Simulation summary

formula; symmetry; functional; remark; enthalpy of formation [eV/atom]; expt.
In4AlN2As3; R3m; r2SCAN+rVV10; -; -0.2; -
orthorhombic Y2Ni3; Cmce; r2SCAN meta-GGA; -; -0.4; -
monoclinic BiSb3Te3S3; Pm; DFT (PBEsol); -; -0.2; -
Mg4SiGeO8; Pmc21; DFT (PBEsol); -; -2.7; -
orthorhombic UCoGe; Pnma; DFT (PBEsol); -; -0.3; -
hexagonal TaCrGe; P-62m; MACE-MPA-0 (machine-learned potential); -; -0.2; -
orthorhombic Rh3Ga; Pmmn; r2SCAN+SOC; doubtful: it includes the strain energy of another functional's geometry; -0.3; -
orthorhombic Bi2Fe4O9; Pbam; DFT (PBEsol); "not the ground state; doubtful"; -1.2; -
In5Ga3Te4Se4; Cm; mBEEF; doubtful: it includes the strain energy of another functional's geometry; -0.4; -
orthorhombic CaAuZn3; Cmcm; r2SCAN+D3(BJ)-ATM+SOC; doubtful: it includes the strain energy of another functional's geometry; -0.4; -
La3RhZn3Ge2; P-62m; MS-PBEl; doubtful: it includes the strain energy of another functional's geometry; -0.7; -
tetragonal MoFeRhNi; I-4m2; DFT (PBEsol); -; -0.1; -
triclinic Ag8Cu; P-1; vdW-DF3-opt1; doubtful: it includes the strain energy of another functional's geometry; 0.0; -
tetragonal YBiNb2O8; I-4; SCAN+rVV10; doubtful: it includes the strain energy of another functional's geometry; -3.0; -
orthorhombic B3AlNP3; Amm2; SCAN; doubtful: it includes the strain energy of another functional's geometry; -0.5; -
monoclinic Pd4PtAg3; Pm; HSE06 hybrid DFT; doubtful: it includes the strain energy of another functional's geometry; -0.1; -
orthorhombic Rb2PdO2; Immm; r2SCAN meta-GGA; -; -1.1; -
alpha-PbO2-type SnO2; Pbcn; MACE-MPA-0 (machine-learned potential); -; -1.8; SnO2 (rutile, P42/mnm): formation enthalpy -138.8 kcal/mol
tetragonal LaSc2In3; P4/mmm; TM; doubtful: it includes the strain energy of another functional's geometry; -0.5; -
monoclinic ordered Zr0.5Ti0.5SeTe; P2/m; r2SCAN+D3(BJ); -; -1.2; -
orthorhombic GaTaO4 (gallium tantalate); Pbcn; MACE-MPA-0 (machine-learned potential); -; -2.6; -
tetragonal K2Na2OBr2; I4/mmm; DFT (PBEsol); -; -1.5; -
trigonal HfTa3V8; P3m1; DFT (PBEsol); -; -0.1; -
HfTiO4; I41md; r2SCAN meta-GGA; -; -3.6; HfTiO4 (orthorhombic alpha-PbO2 type, disordered, Pbcn): formation enthalpy -2034 kJ/mol (powder, 298 K, oxide-melt solution calorimetry with tabulated oxide enthalpies)